First-principles data

Ni2Mo3O8 (space group P63mc) by PBEsol+U -> max. atomic spin moment m_s 1.819 μ_B [expt.: ordered moment = 1.47 μB (hexagonal, polar honeycomb M2Mo3O8 type, single crystal, for Ni, 2 K, single-crystal neutron diffraction)]
Sr2AuZn4Ge3 (space group C222) by HISS -> density of states within about 0.4 eV of the Fermi energy 0.230 states/eV per atom
Hf3Sb (space group I-4, no. 82) by PET-OMat-S (machine-learned potential) -> mean atomic volume 22.5 Å³ per atom
Ba2Ag6In (space group P-3m1, no. 164) by r2SCAN -> mean atomic volume 25.0 Å³ per atom
YMn2Ga4 (space group I4/mmm), (101) surface, 8.0 Å film by PBEsol+DMFT -> largest persistent d-electron local moment in the paramagnet 3.726 μ_B, maximum instantaneous local moment of a d shell 3.842 μ_B
BaScAuTe3 (space group Cmcm, no. 63), Se_Te defect (3-fold site), on 1 of 18 sublattice sites by HSE06 -> substitutional energy -0.41 eV
Ge7C (space group Pm, no. 6), P_Ge defect (site 3 of 7), on 1 of 28 sublattice sites by SevenNet-l3i5 (machine-learned potential) -> substitutional energy -0.37 eV
VHf3TaS10 (space group P3m1) by HSE06+D3(BJ) -> max. atomic spin moment m_s 1.194 μ_B
Rb2PdF3Br (space group Amm2, no. 38) by vdW-DF-C09 (remark: doubtful: it includes the strain energy of another functional's geometry) -> formation energy from the elements -2.14 eV per atom
Sn2Si5C6Ge (space group R3m), B substituting for C (site 4 of 6), 1 in 18 by HSE06 -> density of states within about 0.4 eV of the Fermi energy 0.039 states/eV per atom
AlBiO4 (space group Cmmm, no. 65) by HSE06 -> computed width of the largest electronic gap close to E_F 2.164 eV, computed energy gap between occupied and unoccupied states 1.457 eV
Zr2Ni2GaSb (space group I-42d, no. 122) by PBEsol -> elastic modulus C33 253.6 GPa, elastic modulus C44 74.93 GPa, ν (Hill average) 0.259, polycrystalline longitudinal sound velocity 5.648 km s⁻¹, polycrystalline shear wave velocity 3.222 km s⁻¹, Debye temperature from elastic wave velocities 409.6 K
Ag7Al3 (space group P-1, no. 2) by HSE06 -> computed bandgap 0.00 eV
ScFeCo2Sb2 (space group Pmn21), Pd substituting for Co (next to 1 Fe, 4 Sb and 3 Sc), 1 in 8 by r2SCAN+rVV10 (remark: doubtful: it includes the strain energy of another functional's geometry) -> substitutional energy -0.91 eV
V2Fe3Si (10-10) (space group P63/mmc, no. 194), 4.0-Å-thick slab by r2SCAN+rVV10 (remark: doubtful) -> work function 4.28 eV
Ba2SiSe5 (space group Cm, no. 8), neutral V_Se defect (site 3 of 4), relative to the pure elements, supercell of 32 atoms by r2SCAN -> formation energy E_f 0.23 eV
Mn2Rh3Ge (space group P-3m1, no. 164) by BEEF-vdW -> total magnetic moment per atom 1.50 μB/atom
TaW2 (space group P63/mmc, no. 194) by vdW-DF-cx -> formation energy from the elements 0.10 eV per atom
Ni2Cu3Al3 (10-10) (space group P-62m, no. 189), 5.6-Å-thick slab by PBEsol -> work function 4.60 eV
TaReSi (10-10) (space group P-62m, no. 189), 17.8-Å-thick slab by PBEsol -> density of states within about 0.2 eV of the Fermi energy 0.504 states/eV per atom
CaRuO4 (space group I41), neutral O vacancy, 24-atom cell, from the pure elements by r2SCAN -> formation energy E_f 2.45 eV
SbIn3S6 (space group P21/m) by r2SCAN -> mean interatomic distance between antimony and its 7 nearest neighbouring atoms 2.882 Å
MoNiCu (11-20) (space group P-6m2, no. 187), 10.2-Å-thick slab by r2SCAN -> mean nearest-neighbour distance 2.423 Å, film thickness measured between the outermost atomic centers 8.495 Å, shortest interatomic distance 2.339 Å
Fe3Nb3SO11 (space group P1, no. 1), two solute atoms far from each other by B3PW91 (remark: not the ground state; doubtful: the run may have ended in a false, metastable or unconverged electronic or spin state) -> total spin moment per cell 28 μ_B